Simulation summary

Calculations on Co$_{3}$Ru (space group P-6m2) with DFT (r2SCAN) yield a unscreened plasma energy of free electrons of 5.26 eV, a least unscreened plasma energy over polarisations of 2.23 eV, a lowest plasmon of 10.41 eV, a plasmonic quality −ε1/ε2 at 633 nm of 0.43, a sunlight absorbed by an opaque piece of 28 % and a daylight through a 10 nm film of 10 %.
Calculations on the 119Sn Mössbauer spectrum of Bi2Sn3S8 (space group C2/m) with r2SCAN+rVV10 yield a mean isomer shift against CaSnO3 or SnO2 of 2.05 mm/s.
When CoBi3 (Pnma) is measured, the band gap is 0 eV (a metal, no gap). With r2SCAN+rVV10, we obtain for CoBi3 (space group P21/c) a computed band gap of 0.00 eV.
With DFT (r2SCAN), we obtain for SrMg$_{2}$Zn$_{2}$Sn$_{2}$ (space group R-3m) a formation energy of -0.32 eV/atom.
Calculations on Sr$_{2}$Ge$_{3}$O$_{8}$ (space group P2$_{1}$/c) with DFT (r2SCAN) yield a shear modulus of 27.3 GPa, a Young's modulus of 70.4 GPa, a Poisson ratio of 0.29, a density of 4.37 g/cm³, a hydrostatic bulk modulus of 51.2 GPa and a universal anisotropy index of 1.2.
Calculations on Y$_{4}$AlS$_{3}$ (space group Cmmm) with DFT (r2SCAN) yield a mean Bader charge (Y) of 1.67 e, a mean Bader charge (Al) of -1.80 e and a mean Bader charge (S) of -1.63 e.
Calculations on Ba3PtAu (space group Cmmm) with DFT (r2SCAN) yield an interband ε2 (3 eV) of 4.9 and an interband ε2 (5 eV) of 5.0.
With DFT (r2SCAN), we obtain for Ca$_{4}$Ni$_{5}$P$_{5}$ (space group Cmcm) a net magnetic moment of 0.01 μB/atom.